Simulation summary

CTe$_{2}$ (space group Pa$\bar{3}$)
functional: r2SCAN+rVV10
volume: 36 Å³/atom

Ga4BP5 (space group R3m), at 3 GPa
functional: HSE06
volume: 18 Å³/atom

Br$_{6}$MgV (space group R$\bar{3}$)
functional: MACE-MPA-0 (machine-learned potential)
volume: 27 Å³/atom

Ag (space group Im$\bar{3}$m)
functional: PBEsol
volume: 17 Å³/atom
experimental value: Ag (Fm-3m): volume = 17.05 Å³/atom (293 K, diffraction)

YVNi4 (space group F-43m)
functional: r2SCAN
remark: not the ground state
volume: 14 Å³/atom

HfLa (space group Pm$\bar{3}$m)
functional: PET-MAD-S 1.6 (machine-learned potential)
volume: 28 Å³/atom

L12 Co$_{3}$Ti (space group Pm$\bar{3}$m), uniaxial strain ε = -0.75% along [111]
functional: EAM (force field)
volume: 13 Å³/atom
experimental value: unstrained Co3Ti (Pm-3m): volume = 11.38 Å³/atom (diffraction)

AlAs$_{4}$GaInSc (space group Pm), pressurized to 1 GPa
functional: r2SCAN
volume: 25 Å³/atom

GaZn$_{2}$Zr (space group I4/mmm)
functional: r2SCAN
volume: 17 Å³/atom

UCo2In (space group Fm-3m)
functional: MS0
remark: doubtful
volume: 17 Å³/atom

La4IrO7 (space group C2/m), -4.5% uniaxial strain along [010]
functional: PBEsol
volume: 15 Å³/atom

Fe$_{3}$Ni (space group Immm)
functional: revTPSS
volume: 11 Å³/atom

Cu$_{2}$MgNZn (space group P4/mmm)
functional: MACE-MPA-0 (machine-learned potential)
remark: doubtful: it relaxed to a cell whose proportions differ from the given one's by over 8%
volume: 13 Å³/atom

CoH$_{6}$K$_{2}$Mg (space group P$\bar{3}$m1), pressurized to 10 GPa
functional: PET-OMAD-S (machine-learned potential)
volume: 10 Å³/atom

MnCoNi14 (space group Amm2), -3.6% uniaxial strain along [010]
functional: PET-OMat-S (machine-learned potential)
volume: 11 Å³/atom

O$_{7}$Pr$_{2}$Sc$_{2}$Sr (space group I4/mmm)
functional: MACE-MPA-0 (machine-learned potential)
volume: 14 Å³/atom

CoScSi$_{2}$Ti (space group C2/m), under biaxial strain of +2% in the (100) plane
functional: PBEsol
volume: 15 Å³/atom

CIn$_{2}$Mo$_{2}$ (space group P6$_{3}$/mmc)
functional: MACE-MPA-0 (machine-learned potential)
volume: 17 Å³/atom

Cs$_{3}$FO$_{4}$Te (space group I4/mcm)
functional: SevenNet-0 (machine-learned potential)
volume: 25 Å³/atom

Nb$_{11}$Ti (space group Immm), pressurized to 2 GPa
functional: PET-OMat-S (machine-learned potential)
volume: 18 Å³/atom

O$_{3}$TiZn (space group R32)
functional: r2SCAN
volume: 10 Å³/atom

C10H6Cl2N2O4 (space group P-1), -2% biaxial strain in the (001) plane
functional: r2SCAN+D3(BJ)
volume: 11 Å³/atom
experimental value: unstrained C10H6Cl2N2O4 (P-1): volume = 12.24 Å³/atom (250 K, diffraction)

RuNiCu3Al5 (space group P4mm)
functional: r2SCAN+rVV10
volume: 13 Å³/atom

LuO$_{3}$Sc (space group R$\bar{3}$c)
functional: SCAN
volume: 13 Å³/atom

NiPd$_{2}$ (space group Pnma), spin-unpolarized
functional: r2SCAN
volume: 14 Å³/atom

NbPd2Al (space group P4/mmm)
functional: r2SCAN
volume: 15 Å³/atom

As$_{2}$FeHf$_{4}$Zr$_{2}$ (space group Amm2), uniaxial strain ε = -1% along [010]
functional: HSE12
volume: 19 Å³/atom

C$_{2}$Pd$_{2}$Pt (space group C2)
functional: HSE06
volume: 12 Å³/atom

AgFeRh$_{2}$ (space group P4/mmm)
functional: SevenNet-0 (machine-learned potential)
remark: not the ground state; doubtful: it relaxed to a cell whose proportions differ from the given one's by over 8%
volume: 15 Å³/atom

AgInSeTe (space group R3m)
functional: MACE-MPA-0 (machine-learned potential)
volume: 32 Å³/atom

BiNd$_{2}$O$_{2}$ (space group I4/mmm)
functional: MACE-MPA-0 (machine-learned potential)
volume: 23 Å³/atom

AgInTeS (space group I212121), -1% uniaxial strain along [100]
functional: PBEsol
volume: 28 Å³/atom